{"formula": "MoWNbS6", "case": "free-standing 2D crystal", "xc": "optB86b-vdW", "calculated band gap [eV]": 0.00}
{"formula": "Si2CGe", "sg": "P3m1", "case": "at 8 GPa", "xc": "LDA", "average nearest-neighbor distance [Å]": 2.030, "minimum distance from C to its nearest neighbors [Å]": 1.865}
{"formula": "Ti8Mo4CN3", "sg": "P-3m1", "case": "at 16 GPa", "xc": "GGA-PBEsol", "average volume per atom [Å³/atom]": 12.0}
{"formula": "CuMoTi", "sg": "F-43m", "xc": "WC", "average volume per atom [Å³/atom]": 17.3}
{"formula": "Ti3SnSe8", "case": "sheet, -2% biaxial strain in its plane", "xc": "GGA-PBEsol", "workfunction [eV]": 5.25}
{"formula": "Pt2NbS2Te4", "sg": "P3m1", "case": "under biaxial strain of +2% in the (0001) plane", "xc": "PBE+D3(BJ)", "DOS near EF (about ±0.2 eV) [states/eV per atom]": 0.608, "strain energy per atom [meV per atom]": 6.491, "average in-plane stress (σxx + σyy)/2 (tensile > 0) [GPa]": 2.338}
{"formula": "GaCu2ScO4", "sg": "P-3m1", "xc": "GW (G0W0@PBE)", "calculated band gap [eV]": 2.21}
{"formula": "Al5NbTi2", "sg": "Pmm2", "xc": "LDA", "remark": "doubtful: it includes the strain energy of another functional's geometry", "E_f [eV per atom]": -0.40}
{"formula": "β-SnSe", "xc": "HSE06@PBE", "calculated band gap [eV]": 0.54, "measured": "SnSe (Pnma): band gap 0.86 eV (300 K, indirect)"}
{"formula": "FeMgO3", "sg": "R-3", "xc": "LDA", "remark": "doubtful: it includes the strain energy of another functional's geometry", "E_f [eV per atom]": -2.22}
{"formula": "Ni6GeSi", "sg": "P4/mmm", "case": "under biaxial strain of -1.2% in the (001) plane", "xc": "PET-OMat-S (machine-learned potential)", "average volume per atom [Å³/atom]": 10.9}
{"formula": "GeSi2", "sg": "P3m1", "xc": "RPBE", "calculated band gap [eV]": 0.73}
{"formula": "Sc2PbSe4", "sg": "Pnma", "xc": "r2SCANh", "calculated band gap [eV]": 2.13}
{"formula": "ZrHfN2", "sg": "C2", "xc": "r²SCAN", "DOS near EF (about ±0.4 eV) [states/eV per atom]": 0.300}
{"formula": "Ta2Se8I", "sg": "I422", "case": "-0.8% biaxial strain in the (001) plane", "xc": "GGA-PBE", "unit cell dimension a [Å]": 9.690, "c [Å]": 12.98, "volumetric mass density [g cm⁻³]": 6.104, "average nearest-neighbor distance [Å]": 2.542, "minimum distance from I to its nearest neighbors [Å]": 3.281, "maximum first-shell I–neighbour separation r_max [Å]": 3.281, "measured": "unstrained Ta2Se8I (I422): a = 9.532, c = 12.761 Å"}
{"formula": "HfZrO4", "sg": "I-4m2", "xc": "GGA-PBEsol", "static dielectric constant κ": 14.1, "measured": "Hf0.5Zr0.5O2 (ferroelectric orthorhombic, Pca21): static permittivity 40 (film, 10 nm, C-V measurement)"}
{"formula": "alpha-GeTe", "sg": "R3m", "xc": "GGA-PBE", "wavenumber of the lowest-lying optical phonon at the Brillouin zone centre (negative if imaginary) [cm^-1]": 92.73}
{"formula": "MnBr2", "case": "free-standing 2D crystal", "xc": "r²SCAN", "electron affinity χ [eV]": 3.88}
{"formula": "hcp Cu", "sg": "P63/mmc", "case": "-2% biaxial strain in the (0001) plane", "xc": "PET-OMAD-S (machine-learned potential)", "wavenumber of the lowest-lying optical phonon at the Brillouin zone centre (negative if imaginary) [cm^-1]": 97.86}
{"formula": "YAlB2N4", "sg": "P3m1", "xc": "PET-OMat-S (machine-learned potential)", "average volume per atom [Å³/atom]": 9.8}
{"formula": "SnTiSr2O6", "sg": "C2/m", "xc": "MACE-MPA-0 (machine-learned potential)", "average volume per atom [Å³/atom]": 12.9}
{"formula": "Janus SnSSe", "sg": "P3m1", "case": "+1.6% biaxial strain in the (0001) plane", "xc": "PET-OMat-S+D3(BJ) (machine-learned potential)", "average volume per atom [Å³/atom]": 24.1}
{"formula": "Zn8CdMgO10", "sg": "P3m1", "xc": "GGA-PBEsol", "C33 [GPa]": 209.7, "C44 [GPa]": 31.23, "Poisson's ratio (Voigt–Reuss–Hill average)": 0.376, "polycrystalline longitudinal sound velocity [km s⁻¹]": 5.801, "speed of sound (shear waves, polycrystal) [km s⁻¹]": 2.584, "θD from the mean sound velocity [K]": 376.5}
{"formula": "SnFe4Si3", "sg": "R3", "xc": "PET-OMat-S (machine-learned potential)", "C44 [GPa]": 87.63}